Simulation summary

Al3As2P (space group Cc) / PBE (remark: doubtful: it includes the strain energy of another functional's geometry) / energy of formation -0.53 eV/atom
wurtzite GaP / PBEsol / theoretical smallest direct gap 1.297 eV; vs measured: GaP (wurtzite, P63mc): band gap = 2.13 eV (nanostructure, 4 K)
CGe5Si6 (space group P3m1), at 6 GPa / GFN1-xTB (tight binding) / volume 19.8 Å³/atom
Al2CdO4 (space group Fd-3m), on the lattice of ZnAl2O4 / r2SCAN (remark: doubtful) / hole mass (harmonic mean over directions) 0.791 m_e
SiGe (space group P-3m1), +0.8% biaxial strain in the (11-20) plane / BLYP / volume 23.8 Å³/atom
GeO8Si3 (space group C2/m) / HSE06 / theoretical smallest direct gap 6.104 eV
Bi2Se (space group P-3m1), +2.4% biaxial strain in the (10-10) plane / r2SCAN / density of states within about 0.4 eV of the Fermi level 0.431 states/eV per atom / energy relative to the unstrained cell 5.735 meV/atom / mean in-plane stress, positive in tension 1.135 GPa
AlN, 2D sheet / PBEsol / theoretical band gap 2.98 eV
NbReS2Se2 (space group P-6m2), -1% uniaxial strain along [1-100] / rev-vdW-DF2 / volume 19.7 Å³/atom
Bi2GeTe4, 2D sheet / HSE06@PBE / electron affinity 3.94 eV
diamond (C) / HSE06 / theoretical band gap 5.35 eV; vs measured: band gap = 5.4 eV (diamond, 298 K)
MoNaS3 (space group Pm-3m) / MACE-MPA-0 (machine-learned potential) / lowest optical phonon at the zone centre (negative if imaginary) -165.1 cm⁻¹
Cu2InO4Sc (space group P-3m1) / PBE0 / theoretical smallest direct gap 3.639 eV
W3Ru (space group P2/m) / PBE / density 17.35 g/cm³ / mean distance to the nearest neighbour 2.704 Å / lattice constant a 2.753 Å / lattice constant b 4.428 Å / lattice constant c 5.211 Å / β of the conventional cell 100.4 °
rock-salt NZr / PBE / volume 12.2 Å³/atom; vs measured: volume = 11.99 Å³/atom (diffraction)
rock-salt GaN, at 10 GPa / LDA / bulk modulus 289 GPa; vs measured: GaN (rock salt, Fm-3m): bulk modulus = 208 GPa (high-pressure phase, bulk sample, high-pressure X-ray diffraction)
wurtzite MnTe, at 3 GPa / HSE06 / net moment 2.50 μB/atom
CrN2Nb (space group P-6m2) / r2SCAN / volume 9.6 Å³/atom
WCrS2Se2 (space group P3m1), -1% biaxial strain in the (0001) plane / PBE+D3(BJ) / lattice constant a 3.129 Å / lattice constant c 12.35 Å / density 7.260 g/cm³ / mean distance to the nearest neighbour 2.387 Å / shortest distance from Cr to its first shell of neighbours 2.297 Å / longest distance from Cr to its first shell of neighbours 2.415 Å
ZrS3 (space group P21/m) / GFN1-xTB (tight binding) (remark: doubtful: it relaxed to a cell whose proportions differ from the given one's by over 8%) / volume 18.9 Å³/atom
Gd3Ru4Sc8 (space group Fm-3m) / PBE+U / net moment 1.49 μB/atom
Cu3KMnS4 (space group P-43m), -0.75% biaxial strain in the (001) plane / PBEsol / density 3.743 g/cm³ / mean distance to the nearest neighbour 2.297 Å / shortest distance from Mn to its first shell of neighbours 2.157 Å / longest distance from Mn to its first shell of neighbours 2.157 Å / strain normal to the (001) plane 1.291 %
SnTe (space group F-43m) / rev-vdW-DF2 / volume 45.9 Å³/atom; vs measured: SnTe (Fm-3m): volume = 31.55 Å³/atom (diffraction)
Co2F7Li (space group C2/c) / PBE+U / energy of formation -2.40 eV/atom
Ag2NbO6Os (space group R-3) / PBE / density of states within about 0.2 eV of the Fermi level 0.420 states/eV per atom
Ni2NBr (space group P-6m2) / SevenNet-0 (machine-learned potential) / energy of formation 0.45 eV/atom
CoRh (space group P-6m2), +1% biaxial strain in the (11-20) plane / rVV10 / volume 13.3 Å³/atom
PdSn4 (space group Ccce) / PBE / density 7.748 g/cm³ / mean distance to the nearest neighbour 2.826 Å / lattice constant a 6.540 Å / lattice constant b 11.67 Å / lattice constant c 6.530 Å / mean distance from the Pd site to its 8 nearest neighbours 2.833 Å; vs measured: a = 6.442, b = 11.445, c = 6.389 Å (diffraction, on the paper's own axes)
HfMoS4 (space group P-6m2) / LDA (remark: doubtful: it includes the strain energy of another functional's geometry) / energy of formation -1.22 eV/atom
AsMn2 (space group P4/nmm), +2.4% uniaxial strain along [110], other dimensions held / MACE-MPA-0 (machine-learned potential) / energy relative to the unstrained cell 4.606 meV/atom / uniaxial stress, positive in tension 4.197 GPa
Al2MoNbNi4 (space group P4/mmm), +3% shear strain between [001] and [100] / PBEsol / theoretical band gap 0.00 eV
beta-FeO4S, +3% uniaxial strain along [001] / MACE-MPA-0 (machine-learned potential) / energy relative to the unstrained cell 1.932 meV/atom / uniaxial stress, positive in tension 1.615 GPa